Calculated properties

crystal & symmetry & system & theory & remark & result & measured \\
\hline
zinc blende AlN with Zn on 4.17% of the cation sites and Hf on 4.17% of the cation sites & - & stress-free, one quasi-random Al44Zn2Hf2N48 cell & r²SCAN+rVV10 & not checked against measurements & a-axis length 4.398 Å & - \\
wurtzite AlN with Y on 50% of the cation sites & - & stress-free, one quasi-random Al24Y24N48 cell & LDA & not checked against measurements & a-axis length 3.487 Å; c-axis lattice constant 5.062 Å & - \\
h-BN-like AlN with 8.33% Lu substitution on the cation sublattice, layers constrained to be planar & - & in-plane lattice fixed to that of wurtzite (0001) at +2% biaxial strain, one Al44Lu4N48 special quasirandom structure & r²SCAN & not checked against measurements & a-axis length 3.224 Å; c-axis lattice constant 4.384 Å & - \\
perovskite SrTiO3/LaScO3 (111) superlattice & - & 2/2 cation monolayers per period, unstressed, P1 phase, a ≤ b ≤ c in pseudocubic notation & LDA & not checked against measurements & unit-cell dimension a 3.919 Å; lattice constant b 3.927 Å; c lattice parameter 3.932 Å; V/f.u. 60.51 Å³; average M–X–M angle between connected octahedra 157.0 degrees & - \\
rutile phase of TiO2 & - & (001)-oriented film under -2% epitaxial strain, P42/mnm symmetry, axes of the ideal rutile cell, a ≤ b & LDA & not checked against measurements & unit-cell dimension a 4.460 Å; lattice constant b 4.460 Å; c lattice parameter 2.961 Å; V/f.u. 29.46 Å³ & - \\
hexagonal molybdenum phosphide (MoP) & P-6m2 & - & r²SCAN & - & unit cell dimension a 3.237 Å; c lattice constant 3.184 Å & a = 3.226 Å (WC-type hexagonal, single crystal, 300 K, single-crystal X-ray diffraction) \\
rutile-type TiO2–GeO2 superlattice with (110) interfaces & - & 1 and 1 cation planes in turn, stress-free, space group Pmmm, the ideal rutile cell's axes a ≤ b & r²SCAN+rVV10 & not checked against measurements & unit-cell dimension a 4.511 Å; lattice constant b 4.511 Å; c lattice parameter 2.903 Å; V/f.u. 29.53 Å³ & - \\
B3-type AlN with Y at 8.33% cation-site occupancy & - & zero stress, one Al44Y4N48 special quasirandom structure (SQS) & r²SCAN & not checked against measurements & a-axis length 4.443 Å & - \\
polar orthorhombic (Pca21) ZrO2 with Mo on 12.5% of the cation sites and compensating vacancies on 6.25% of the cation sites & - & stress-free, one quasi-random Zr26Mo4O64 cell & r²SCAN+rVV10 & not checked against measurements & a-axis length 5.306 Å; b 5.038 Å; c-axis lattice constant 5.091 Å & - \\
rutile-type TiO2 with 1 substitutional Al on the Ti sublattice and 1 interstitial H per 8-formula-unit cell & - & most stable arrangement found, (110)-oriented film, 0% in-plane biaxial strain, P1 symmetry, axes of the ideal rutile cell, a ≤ b & LDA & not checked against measurements & unit-cell dimension a 4.464 Å; lattice constant b 4.615 Å; c lattice parameter 2.913 Å; V/f.u. 30.01 Å³; maximum deviation of the cell angles from 90° 0.7 degrees & - \\
La-doped wurtzite GaN with La on 16.7% of cation sites & - & (0001) film, +3% epitaxial strain, one Ga40La8N48 SQS supercell & GGA-PBEsol & not checked against measurements & a-axis length 3.416 Å; c-axis lattice constant 5.215 Å & - \\
polar orthorhombic (Pca21) HfO2 with In on 6.25% of the cation sites and compensating vacancies on 1.56% of the O sites & - & stress-free, one quasi-random Hf30In2O63 cell & r²SCAN+rVV10 & not checked against measurements & a-axis length 5.232 Å; b 5.028 Å; c-axis lattice constant 5.062 Å & - \\
layered hexagonal (held flat) GaN with Zn on 12.5% of the cation sites and Si on 12.5% of the cation sites & - & stress-free, one quasi-random Ga36Zn6Si6N48 cell & LDA & not checked against measurements & a-axis length 3.263 Å; c-axis lattice constant 4.604 Å & - \\
superlattice of alternating (100) layers of anatase TiO2 and SiO2 & - & 1 and 1 cation planes in turn, stress-free, space group P21/m, the ideal anatase cell's axes & GGA-PBEsol & not checked against measurements & unit-cell dimension a 3.597 Å; lattice constant b 3.535 Å; c lattice parameter 9.344 Å; V/f.u. 29.62 Å³; maximum deviation of the cell angles from 90° 4.2 degrees & - \\
perovskite CaTiO3:La,Sc (2 La_Ca + 2 Sc_Ti per 8 f.u.) & - & one special quasirandom structure, stress-free, space group P1, pseudo-cubic axes ordered a ≤ b ≤ c & GGA-PBEsol & not checked against measurements & unit-cell dimension a 3.861 Å; lattice constant b 3.866 Å; c lattice parameter 3.882 Å; V/f.u. 57.95 Å³ & - \\
rock salt-type GaN:Zn,Hf (4.17% Zn, 4.17% Hf, relative to all cations) & - & zero stress, one Ga44Zn2Hf2N48 special quasirandom structure (SQS) & GGA-PBEsol & not checked against measurements & a-axis length 4.243 Å & - \\